We ran DFT (PBEsol) on Cd1 Hf1 O7 Si2 [C2] and found that its distance from cadmium to the closest atom in its first coordination shell is 2.204 Å and its maximum first-shell Cd–neighbour separation r_max is 2.261 Å. When L12 ZrIr₃ is calculated with DFT (r2SCAN), the volume per atom is 15.5 Å³ per atom. Experimentally, it has a volume of 15.29 Å³/atom (diffraction). When Ga1 In1 N4 Y2 [R3m] is calculated with DFT (PBEsol), the ΔE_f is -0.89 eV/atom. When CuAu-ordered InGaSb₂ (under biaxial strain of -0.5% in the (001) plane) is calculated with CHGNet 0.3.0 (machine-learned potential), the volume per atom is 33.2 Å³ per atom. We ran DFT (r2SCAN) on a two-dimensional (2D) nanosheet of cadmium(II) bromide (in the CdCl₂ lattice) and found that its CBM effective mass is 0.38 mₑ. When Bi2 Se1 Te1 [P3m1] ([112̄0] axis strained uniaxially by +0.5%) is calculated with r2SCAN0 (remark: doubtful: the step to a band edge, which was taken from another method's bands, may not hold here), the computed E_g (direct) is 0.838 eV. When willemite-II silicon nitride [I4̄3d] (under biaxial strain of -0.5% in the (111) plane) is calculated with SevenNet-l3i5+D3(BJ) (machine-learned potential), the volume per atom is 9.5 Å³ per atom. When unstrained Si3N4 (P63/m) is measured, the volume is 10.40 Å³/atom (295 K, diffraction). We ran HSE03 on NaCl-type cadmium sulphide and found that its computed E_gap is 1.06 eV. In the lab, CdS (wurtzite, zincblende) shows a band gap of 2.42 eV (300 K, direct). When Co1 Fe4 Ni1 [Amm2] is calculated with DFT (PBEsol), the net magnetization is 2.17 μB per atom. When Al1 Ga2 In1 S6 [Cm] ([010] axis strained uniaxially by +1.5%) is calculated with DFT (PBEsol), the maximum first-shell Al–neighbour separation r_max is 2.524 Å and the avg. transverse strain ε_T is -0.441 %. We ran SevenNet-0 (machine-learned potential) on Sc4GaN5 [Immm] (on the lattice of Sc4InN5) and found that its Hill-averaged shear modulus G_H is 93.76 GPa, its Young's modulus E in the Hill approximation is 237.1 GPa, its Poisson's ratio from the Hill-averaged bulk and shear moduli is 0.265, its longitudinal wave velocity of the polycrystalline aggregate is 8.055 km s⁻¹, its transverse acoustic velocity v_T in polycrystalline form is 4.558 km s⁻¹ and its Debye temperature Θ_D from the average sound velocity is 663.6 K. We ran vdW-DF on 2H-AgNiO2 [P63/mmc] and found that its net magnetization is 0.23 μB per atom. We ran PBE+U on Eu2 Ge9 Ru5 [I4/mmm] and found that its cell length a is 6.182 Å and its unit cell dimension c is 14.30 Å. When Sc2Ti5Ni21 [P-3m1] is calculated with DFT (PBE), the ΔE_f is -0.46 eV/atom. When Hf3 O8 Sn1 [P2/m] is calculated with DFT (r2SCAN), the computed E_gap is 3.83 eV. When ScGa2Y3N6 [Cm] is calculated with DFT (PBE), the computed E_g (direct) is 1.823 eV. When CoAgCu [P3m1] is calculated with EAM (force field), the B_0 is 134 GPa. We ran DFT (PBEsol) on Al1 Cu2 Ga1 O4 [P3̄m1] and found that its min. optical phonon freq. at Γ (imag. as negative) is 60.93 cm⁻¹, its mean electronic dielectric constant ε_∞ is 5.787, its direction-averaged n(0) is 2.406 and its signed birefringence (n_ε − n_ω) is -0.319. When Hf1 O8 Ti3 [Cmmm] ([010] axis strained uniaxially by +1.5%) is calculated with GW (G₀W₀@PBE), the computed E_gap is 3.38 eV. When Ga4AlP5 [Imm2] is calculated with PET-OMat-S (machine-learned potential), the volume per atom is 20.9 Å³ per atom. We ran HSE06@PBE on Ge1 O6 Si2 [C2] (strained +4.5% in shear between [010] and [100]) and found that its computed E_gap is 6.66 eV. When Hg4S2SeTe [P3m1] (on the lattice of Cd4S2SeTe) is calculated with DFT (PBE), the min. optical phonon freq. at Γ (imag. as negative) is 13.39 cm⁻¹. When B1 Na1 O3 Zn1 [C2/c] is calculated with LAK, the computed E_gap is 3.91 eV. When Mg1 O2 Sn1 [P4mm] is calculated with rev-vdW-DF2, the volume per atom is 16.5 Å³ per atom.